Compound  Space group  System  Method  Remark  Result  experimental value
zincblende AlN  -  Al-site Te (TeAl), 1 in 27  DFT-r2SCAN  -  substitution energy E<sub>sub</sub> 9.9 eV  -
monoclinic O<sub>3</sub>SrTi  P2<sub>1</sub>/m  (010) surface, 3.8 Å film  HSE12s  -  valence band maximum below the vacuum level 6.5 eV  O3SrTi (cubic perovskite, Pm-3m): ionisation energy = 7.5 eV ((001) face, photoelectron spectroscopy)
orthorhombic CdO<sub>2</sub>Rb<sub>2</sub>  Pbcn  (001) surface, 9.4 Å film  SG4  -  valence band maximum below the vacuum level 3.0 eV  -
AgAu<sub>6</sub>In<sub>2</sub>  -  slab cut parallel to the (100) plane, about 9 Å thick, with Cu for the outermost In  DFT-HSE06  -  computed band gap 0.0 eV  -
tetragonal RuZr<sub>5</sub>  P4/mmm  -  DFT-r2SCAN  -  formation energy -0.2 eV per atom  -
monoclinic Ga<sub>2</sub>ScSe<sub>6</sub>Y<sub>3</sub>  Cm  -  DFT-r2SCAN  -  formation energy -1.5 eV per atom  -
tetragonal PtRuTa<sub>2</sub>  I4/mmm  Ru-site Fe (FeRu), 1 in 8  DFT-HSE06  -  DOS near E<sub>F</sub> (about ±0.4 eV) 0.572 states/eV per atom  -
orthorhombic Fe<sub>2</sub>O<sub>6</sub>SrZr  Pmn2<sub>1</sub>  (010) surface, 11.0 Å film  DFT-PBEsol  not the ground state  DOS near E<sub>F</sub> (about ±0.2 eV) 0.474 states/eV per atom; spin polarization near E<sub>F</sub> -74.97 %; largest atomic spin magnetic moment 3.265 Bohr magnetons  -
Sr8S2Te5Se  Immm  -  DFT-HSE06  -  computed band gap 2.6 eV  -
orthorhombic ordered In<sub>0.75</sub>Al<sub>0.25</sub>As  Fmm2  -  DFT-r2SCAN  -  conduction-band effective mass 0.05 mₑ  -
monoclinic Hg<sub>3</sub>SSe<sub>2</sub>  Cc  -  Stillinger-Weber (force field)  -  volume 27 Å³/atom  -
tetragonal MgPt<sub>2</sub>SnSr  I-4m2  (100) surface, 4.3 Å film  DFT-HSE06  -  WF 3.1 eV  -
cubic InNiSb  F-43m  neutral Sb-site vacancy (VSb), 24-atom cell, from the pure elements  MACE-MPA-0 (machine-learned potential)  -  defect formation enthalpy ΔH<sub>f</sub> 1.2 eV  -
orthorhombic BrClO<sub>2</sub>Os  Fmm2  -  rev-vdW-DF2  doubtful: it relaxed to a cell whose proportions differ from the given one's by over 8%  volume 20 Å³/atom  -
rhombohedral CGa<sub>13</sub>N  R3m  -  DFT-HSE06  -  volume 19 Å³/atom  -
orthorhombic HgS<sub>3</sub>Zn<sub>2</sub>  Imm2  (100) surface, 7.8 Å film  N12-SX  -  computed direct gap E<sub>g</sub>,dir 2.787 eV  -